Calculations on GeO₃Sr [Pm-3m] with r2SCAN+rVV10 yield a computed band gap E_g of 1.1 eV. Experiment gives it a band gap of 2.7 eV (cubic perovskite). Calculations on the (100) surface of Pt2TiO6 [Pnn2] with r²SCAN (remark: may be polar) yield a surface energy of 1.5 J m-2. Calculations on BrCaCsI₃Na [Pmc2₁] with r²SCAN yield a net magnetic moment μ of 0.0 μB/atom. Calculations on In3Te4 [R-3m] with optB86b-vdW yield a volume per atom of 31 Å³ per atom.